Simulation summary

## orthorhombic BaCaZnS₃ (space group Cmcm, orthorhombic), gallium substituting for zinc (GaZn), 1 in 6
HSE06 results
calculated widest gap near the Fermi level: 2.403 eV
calculated gap between filled and empty levels: 0.000 eV

## orthorhombic TaVO₅ (space group Pnma, orthorhombic), germanium substituting for tantalum (Ge_Ta), 1 in 4
r2SCAN results
calculated widest gap near the Fermi level: 2.639 eV
calculated gap between filled and empty levels: 0.000 eV

## black phosphorus, substitutional nitrogen impurity (NP), 1 in 24
HSE06+D3(BJ) results
calculated widest gap near the Fermi level: 0.565 eV
calculated gap between filled and empty levels: 0.565 eV
observed: undoped P (black phosphorus (orthorhombic), Cmce): band gap 0.33 eV (4.4 K, scanning tunneling spectroscopy)

## orthorhombic LaAuOS (space group Cmme, orthorhombic)
HSE06 results
calculated widest gap near the Fermi level: 1.606 eV
calculated gap between filled and empty levels: 1.606 eV

## KAuH3 (space group I4/mmm), Zn substituting for Au (4-fold site), 1 in 8
HSE06 results
remark: doubtful
calculated widest gap near the Fermi level: 1.276 eV
net spin moment of the cell: 0.000 μB
largest spin moment on one atom: 0.000 μB

## monoclinic rhenium triiodide (ReI₃) (space group P2₁/m, monoclinic), sulfur substituting for iodine (SI) (site 3 of 6), 1 in 18
r2SCAN results
calculated widest gap near the Fermi level: 0.600 eV
calculated gap between filled and empty levels: 0.000 eV

## rhombohedral Lu₂ScAlO₆ (space group R3, rhombohedral), lead substituting for scandium (PbSc), 1 in 4
BEEF-vdW results
calculated widest gap near the Fermi level: 2.270 eV
calculated gap between filled and empty levels: 0.030 eV

## Cd3Zn4S4Se3 (space group R3m), neutral O interstitial, 42-atom cell
HSE06 results
calculated widest gap near the Fermi level: 1.900 eV
calculated gap between filled and empty levels: 1.900 eV

## Rb2CuF5 (space group P4/mmm), Cl substituting for F (5-fold site), 1 in 20
revPBE0 results
calculated widest gap near the Fermi level: 3.367 eV
calculated gap between filled and empty levels: 3.093 eV
net spin moment of the cell: 4 μB
largest spin moment on one atom: 1.201 μB

## HfPtS₃Se, phosphorus substituting for selenium (PSe) in a sheet, 25% P
GW (G0W0 from r2SCAN) results
calculated widest gap near the Fermi level: 1.944 eV
calculated gap between filled and empty levels: 1.944 eV

## tetragonal In₂GaAlP₄ (space group I-42m, tetragonal)
PBEsol results
calculated widest gap near the Fermi level: 1.329 eV
calculated gap between filled and empty levels: 1.329 eV
observed: Al0.25Ga0.25In0.5P (alloy, F-43m): band gap 2.25 eV (disordered alloy, at direct-indirect crossover composition)

## triclinic In₄Ga₃PAs₆ (space group P1, triclinic), neutral indium-on-gallium antisite defect (InGa) (site 1 of 3), 28-atom cell
HSE06 results
calculated widest gap near the Fermi level: 0.838 eV
calculated gap between filled and empty levels: 0.838 eV